formula, space group, experiment, functional, remark, atomic volume [Å^3/atom]
alpha-Cs3Sb2Cl9, P321, volume 33.68 Å³/atom (diffraction), r²SCAN, -, 34
cubic NaClO3, -, volume 14.24 Å³/atom (diffraction), AM05, -, 15
distorted rutile MoO2, -, volume 10.96 Å³/atom (diffraction), rev-vdW-DF2, -, 11
pyrophanite (MnTiO3), R-3, volume 10.89 Å³/atom (diffraction), revPBE+D3, D3 may have made this false, 11
rock-salt BaS, Fm-3m, volume 32.58 Å³/atom (diffraction), MS2, -, 33
K2Te, #225, volume 46.50 Å³/atom (diffraction), revPBE+D3, -, 44
A15 IrCr3, -, volume 12.71 Å³/atom (diffraction), vdW-DF-cx, -, 12
RbY(TeO3)2, Pnma, "volume 17.90 Å³/atom (298 K, diffraction)", HSE06+D3, -, 17
gamma-Ni31Si12, -, volume 11.01 Å³/atom (diffraction), LDA, -, 10
δ3-MoN, -, volume 10.01 Å³/atom (diffraction), r²SCAN+rVV10, -, 10
In2Te3, #44, In2Te3 (F-43m): volume 35.18 Å³/atom (diffraction), vdW-DF-cx, -, 35
L12 ZrRh3, Pm-3m, volume 15.06 Å³/atom (diffraction), r²SCANh, -, 15
CeB4, #127, volume 10.64 Å³/atom (diffraction), r²SCAN+D4, -, 10
hcp Zn, -, volume 15.21 Å³/atom (diffraction), r²SCAN+D4, -, 14
CsCl-type MgY, -, volume 27.65 Å³/atom (diffraction), revTPSS, -, 27
C15 Pt2Pr, -, volume 19.09 Å³/atom (diffraction), SCAN, -, 19
Eu3S4, #220, volume 22.14 Å³/atom (diffraction), GGA-PBE, -, 22
β-Mo2Bi2O9, -, volume 14.81 Å³/atom (diffraction), LAK, -, 15
Ca4PrO(BO3)3, Cm, "volume 13.05 Å³/atom (296 K, diffraction)", revPBE, -, 14
AlB2-type MgB2, #191, volume 9.68 Å³/atom (diffraction), HSE, -, 10
Cs, #225, "Cs (Im-3m): volume 110.45 Å³/atom (5 K, diffraction)", r²SCAN0, -, 125
demicheleite-(Br) (BiSBr), Pnma, volume 26.00 Å³/atom (diffraction), MS2, -, 28
forsterite (Mg2SiO4), #62, "volume 10.36 Å³/atom (295 K, diffraction)", GGA-PBEsol, -, 10
CrB-type PdZr, -, -, GGA-PBE, -, 19